Gd-Pt-Au-In compound Gd3Pt2AuIn3 in P-62m / SevenNet-l3i5 (machine-learned potential) / formation energy per atom -0.9 eV atom⁻¹
ordered CuGaSe0.25S0.25Te1.5 in Pm / PET-MAD-S 1.6 (machine-learned potential) / mean atomic volume 22 Å³ per atom
MnP-type IrSi in Pnma, +3% uniaxial strain along [010] / OFR2 / mean atomic volume 14 Å³ per atom [observed: unstrained IrSi (Pnma): volume = 13.99 Å³/atom (diffraction)]
ferberite (FeWO4) in P2/c / optB88-vdW / net magnetic moment μ 0.7 Bohr magnetons per atom
thallium telluride TlTe2 in C2/m / GGA-PBEsol / mean atomic volume 33 Å³ per atom
Sm-Y-Mn-Sn compound Sm2YMn4Sn4 in Immm / PET-OMat-S (machine-learned potential) / mean atomic volume 23 Å³ per atom
TaNi5 in P-62m / EAM (force field) / elastic constant C44 67.26 GPa / Voigt-Reuss-Hill Poisson ratio ν_VRH 0.321 / longitudinal sound velocity vl (polycrystalline) 5.084 km/s / aggregate shear-wave velocity VS 2.608 km/s / θD^el 384.0 K
CuO in P63mc / GGA-PBEsol / calculated bandgap 0.0 eV